DFT results

Q: What does LDA give for trigonal YAlN2 [P3m1, no. 156]?
A: The reciprocal of the direction-averaged inverse hole effective mass is 1.901 m₀.

Task: estimate the PBEsol result for wurtzite SiGe (-2.4% biaxial strain in the (0001) plane) (remark: doubtful: the gap is so narrow that the bands may be inverted).
Answer: reciprocal of the direction-averaged inverse hole effective mass 0.188 m₀

Q: What does PBE give for BaPb3Se4 [Pm-3m]?
A: The reciprocal of the direction-averaged inverse hole effective mass is 0.173 m₀, the VRH shear modulus G is 23.04 GPa, the VRH Young's modulus is 58.60 GPa, the mixing energy relative to BaSe and PbSe in the Fm-3m structure is 17.94 meV atom⁻¹, the ν (Hill average) is 0.272 and the longitudinal acoustic velocity (polycrystalline average) is 3.241 km/s.

Q: What does PBE give for trigonal HfSiC2 [P3m1, no. 156] (-1.6% uniaxial strain along [1-100])?
A: The reciprocal of the direction-averaged inverse hole effective mass is 0.696 m₀, the total energy per atom referenced to zero strain is 2.273 meV atom⁻¹ and the σ (uniaxial, tension positive) is -3.391 GPa.

Q: What does PBEsol give for cubic Rb2SiF6 (rubidium fluosilicate) [Fm-3m, no. 225] (remark: doubtful)?
A: The reciprocal of the direction-averaged inverse hole effective mass is 8.374 m₀.

Q: What does PBEsol give for tetragonal Sr2ZnAs2 [I4/mmm, no. 139] (remark: doubtful: the gap is so narrow that the bands may be inverted)?
A: The reciprocal of the direction-averaged inverse hole effective mass is 0.336 m₀.

Task: estimate the WC result for tetragonal Ga3P2Sb [I-4m2, no. 119].
Answer: reciprocal of the direction-averaged inverse hole effective mass 0.116 m₀

Q: What does r2SCAN give for hexagonal zinc(II) sulfide (-2% biaxial strain in the (11-20) plane)?
A: The reciprocal of the direction-averaged inverse hole effective mass is 0.455 m₀.
When unstrained ZnS (P63mc) is measured, the hole mass is 0.49 m_e (in the basal plane, top).